Calculations on Y<sub>2</sub>Ga<sub>4</sub>ScAlN<sub>8</sub> (#38) with HSE yield an a-axis length of 6.821 Å, a b lattice parameter of 6.742 Å, a c of 9.101 Å, a mass per unit volume of 5.083 g/cm3, an average nearest-neighbor distance of 1.985 Å and a d<sub>min</sub>(Sc–first shell) of 2.029 Å.
Calculations on ZnMoN<sub>2</sub> (#164) with r²SCAN yield a formation energy from the elements of -0.1 eV/atom.
With vdW-DF2, we obtain for RuSe<sub>4</sub> (#12) a formation energy from the elements of -0.1 eV/atom.
With SCAN+rVV10, we obtain for In<sub>2</sub>TeSe (#69) (ε<sub>biax</sub> = -2.25% in the (010) plane, all other strains zero) a theoretical VBM–CBM gap of 0.0 eV.
Calculations on MgSn<sub>3</sub>O<sub>4</sub> (#99) with rev-vdW-DF2 yield an a-axis length of 3.870 Å, a c of 9.576 Å, a mass per unit volume of 5.147 g/cm3 and an average nearest-neighbor distance of 2.147 Å.
Calculations on Zn6MnO8 (Fm-3m) with LDA yield a theoretical VBM–CBM gap of 1.0 eV.
With LDA+U, we obtain for NdCuGa3 (I4mm) a V/N of 17 A^3/atom. As measured, NdCuGa3 (I4mm) has a volume of 18.39 Å³/atom (293 K, diffraction).
With r²SCAN, we obtain for ScGaInBN4 (Pm) an electron band mass of 0.24 m₀.
With r²SCAN+D3(BJ), we obtain for SbBN<sub>2</sub> (#11) (remark: doubtful) an electronic density of states near the Fermi level (within about 0.2 eV) of 0.077 states/eV per atom.
With LDA, we obtain for CrNbCN (#123) an electronic density of states near the Fermi level (within about 0.4 eV) of 0.445 states/eV per atom and a largest local magnetic moment (spin contribution) of 2.006 Bohr magnetons.
With MS-PBEl, we obtain for cubic U<sub>3</sub>Si a V/N of 18 A^3/atom. In the lab, it shows a volume of 20.52 Å³/atom (diffraction).
Calculations on NaHTe (#11) with r²SCAN yield a lowest Γ-point phonon frequency excluding acoustic modes (imaginary reported as negative) of 36.09 cm^-1, an average ε<sub>∞</sub> of 4.125 and a static refractive index n(0) averaged over directions of 2.031.
With r²SCAN, we obtain for CsLiCdSe<sub>2</sub> (#5) a V/N of 29 A^3/atom.
With EAM (force field), we obtain for Pt<sub>3</sub>Cu<sub>3</sub>Al<sub>2</sub> (#47) (remark: doubtful: it relaxed to a cell whose proportions differ from the given one's by over 8%; without LO-TO splitting) a highest-frequency Γ mode without LO–TO splitting of 301 cm^-1.
With PET-OMat-S (machine-learned potential), we obtain for ScPt<sub>5</sub>As (#123) a compression modulus of 184 GPa.
With r²SCAN, we obtain for AgCdInSe<sub>3</sub> (#8) (Cm site ordering, fraction of unlike pairs = 57%) a V/N of 28 A^3/atom.
With r²SCAN, we obtain for NaPdAu<sub>3</sub>C<sub>6</sub>N<sub>6</sub> (#149) (at a pressure of 8 GPa) an a-axis length of 5.736 Å, a c of 8.321 Å, a mass per unit volume of 6.138 g/cm3, an average nearest-neighbor distance of 1.434 Å, a d<sub>min</sub>(Pd–first shell) of 2.129 Å and a longest Pd–X distance (X = first-shell neighbor) of 2.129 Å.
With PET-MAD-S 1.6 (machine-learned potential), we obtain for Y<sub>2</sub>ScAlN<sub>4</sub> (#47) a G<sub>H</sub> of 123.4 GPa, an E<sub>VRH</sub> of 299.2 GPa, a ν<sub>H</sub> of 0.212, a speed of sound (longitudinal, polycrystalline) of 8.178 km/s, a speed of sound (shear waves, polycrystal) of 4.943 km/s and a Debye temperature derived from elastic moduli of 699.7 K.
Calculations on Cd<sub>4</sub>SSe<sub>2</sub>Te (#38) with GGA-PBEsol (remark: doubtful: the gap is so narrow that the bands may be crossed or inverted) yield a theoretical VBM–CBM gap of 0.1 eV.
Calculations on PbSiGe<sub>2</sub> (#38) with LDA yield an electronic density of states near the Fermi level (within about 0.2 eV) of 0.089 states/eV per atom.
Calculations on Cs2RbAsF6 (Fm-3m) (+1.2% biaxial strain in the (110) plane) with GGA-PBEsol yield a V/N of 21 A^3/atom.
Calculations on Mg<sub>2</sub>Pt<sub>9</sub>Pd (#123) with GGA-PBEsol yield a compression modulus of 231 GPa.
Calculations on ZrV<sub>2</sub>Te<sub>4</sub> (#8) with HSE yield a theoretical minimum direct band gap of 0.388 eV and a largest local magnetic moment (spin contribution) of 2.551 Bohr magnetons.
With r²SCAN+rVV10, we obtain for Pb<sub>4</sub>MgS<sub>3</sub>Se<sub>2</sub> (#107) (under +3% shear between [100] and [001]) (remark: doubtful: the cells may differ in a second way, such as a distortion that only some of them made, so their differences needn't come from the stated change) a theoretical VBM–CBM gap of 0.9 eV.
Calculations on C<sub>22</sub>I<sub>14</sub> (#12) with SCAN+rVV10 (remark: doubtful: it includes the strain energy of another functional's geometry) yield a formation energy from the elements of 0.4 eV/atom.
With MACE-MPA-0 (machine-learned potential), we obtain for IrCo<sub>2</sub>CuAl<sub>4</sub> (#166) (remark: without LO-TO splitting) a highest-frequency Γ mode without LO–TO splitting of 333 cm^-1.
With r²SCAN+rVV10, we obtain for PdNi<sub>7</sub>Ge<sub>4</sub> (#164) a formation energy from the elements of -0.3 eV/atom.
With SevenNet-l3i5+D3(BJ) (machine-learned potential), we obtain for C46H26Br6N8O12 (P-1) (at 1.5 GPa) a V/N of 10 A^3/atom.
Calculations on Ni<sub>3</sub>In<sub>2</sub>Te<sub>2</sub> (#12) (in the unit cell of Ni<sub>3</sub>Bi<sub>2</sub>Te<sub>2</sub>) with r²SCAN yield an electronic density of states near the Fermi level (within about 0.2 eV) of 0.532 states/eV per atom.
With SCAN, we obtain for KBaHgSb (#215) a formation energy from the elements of -0.8 eV/atom.
Calculations on CoCu (#164) with GGA-PBEsol yield a mass per unit volume of 9.296 g/cm3, an average nearest-neighbor distance of 2.369 Å, an a-axis length of 3.969 Å, a c of 9.624 Å and a ⟨d<sub>NN</sub>⟩ (Cu site, 8-fold coordination) of 2.429 Å.
Calculations on W3Mo3Ni2 (P4mm) with GGA-PBEsol yield a formation energy from the elements of 0.1 eV/atom.